Computed values

rSCAN gives ZrTiVN3 (P3m1) (remark: doubtful: it includes the strain energy of another functional's geometry) a heat of formation of -1.66 eV per atom.
PBE+D3(BJ) gives BiTaSe₄ (#10) a heat of formation of -0.50 eV per atom.
r²SCAN predicts that Ni₈CO (#123) (FM spin arrangement) (remark: doubtful) has a heat of formation of 0.05 eV per atom.
MACE-MPA-0 (machine-learned potential) predicts that In2AuSb3 (P-3m1) has a heat of formation of -0.03 eV per atom.
GGA-PBE gives ordered CrCl₁.₅I₁.₅ (#38) (remark: doubtful: it includes the strain energy of another functional's geometry) a heat of formation of -0.94 eV per atom.
PBE+D3(BJ) gives WReSTe₃ (#156) a heat of formation of -0.10 eV per atom.
PET-OMat-S (machine-learned potential) gives Si4GeSn3 (P2) a heat of formation of 0.14 eV per atom.
MACE-MPA-0+D3(BJ) (machine-learned potential) gives InGaSSe (P3m1) a heat of formation of -0.57 eV per atom.
LAK predicts that AgCuIn₂ (#25) (remark: doubtful: it includes the strain energy of another functional's geometry) has a heat of formation of 0.18 eV per atom.
GGA-PBE gives Nb₃AsP₂ (#8) (ordered Cm structure with 42% unlike-atom pairs) a heat of formation of -0.90 eV per atom.
SevenNet-0 (machine-learned potential) predicts that TaCdSe₂ (#187) has a heat of formation of -0.63 eV per atom.
rVV10 predicts that TiV₃O₈ (#10) has a heat of formation of -2.71 eV per atom.
rev-vdW-DF2 gives PdTe₂ (#205) a heat of formation of -0.29 eV per atom. Experiment gives PdTe2 (P-3m1) a formation enthalpy of -75.75 kJ/mol (298.15 K, solution calorimetry).
GGA-PBE gives ordered Zr₀.₅Hf₀.₅Si₀.₅Ge₀.₅ (#47) (remark: doubtful: it includes the strain energy of another functional's geometry) a heat of formation of -0.52 eV per atom.
r²SCAN gives SbTe (#194) (initial structure: NiAs type) (remark: doubtful: it includes the strain energy of another functional's geometry) a heat of formation of 0.14 eV per atom.
r²SCAN predicts that CoPdCu (#156) (remark: doubtful: it includes the strain energy of another functional's geometry) has a heat of formation of 0.08 eV per atom.
GGA-PBEsol predicts that ordered Hg₀.₅Zn₀.₅Se₀.₅Te₀.₅ (#160) has a heat of formation of -0.17 eV per atom.
SCAN predicts that SnSSe (#10) (remark: doubtful: it includes the strain energy of another functional's geometry) has a heat of formation of -0.38 eV per atom.
DFT-LDA predicts that MgSn₂O₄ (#74) has a heat of formation of -2.09 eV per atom.
SevenNet-l3i5 (machine-learned potential) predicts that Cs₂ZrPAs (#71) (remark: doubtful: it relaxed to a cell whose proportions differ from the given one's by over 8%) has a heat of formation of -0.37 eV per atom.
GGA-PBE gives CuZnAlBi₂ (#47) a heat of formation of 0.29 eV per atom.
SevenNet-0 (machine-learned potential) predicts that a sheet of TiSn₂S₆ has a heat of formation of -0.70 eV per atom.
GGA-PBE gives TlNbSi₂ (#186) a heat of formation of 0.26 eV per atom.
MACE-MPA-0 (machine-learned potential) gives CoCu3Al3 (R3m) a heat of formation of -0.14 eV per atom.
GGA-PBEsol predicts that Heusler Ni₂MnSn has a heat of formation of -0.17 eV per atom. When Ni2MnSn (Fm-3m) is measured, the formation enthalpy is -119 kJ/mol, or -0.308 eV per atom (give or take 0.03, by high-temperature direct reaction calorimetry).
GGA-PBEsol gives ordered GaP₀.₂As₀.₈ (#160) a heat of formation of -0.33 eV per atom.
DFT-LDA gives a sheet of VSeTe (remark: doubtful: it includes the strain energy of another functional's geometry) a heat of formation of -0.48 eV per atom.
PBE+D3(BJ) gives ordered AlSe₀.₇₅S₀.₂₅ (#160) a heat of formation of -0.71 eV per atom.
rSCAN predicts that TiSiO4 (P21) has a heat of formation of -3.14 eV per atom.
PBE+U gives Li₃NiIrO₅ (#2) a heat of formation of -1.73 eV per atom.
GGA-PBE gives ordered PbS₀.₇₅Se₀.₁₂₅Te₀.₁₂₅ (#166) a heat of formation of -0.52 eV per atom.
GGA-PBE gives Ti₃InN₄ (#221) a heat of formation of -1.01 eV per atom.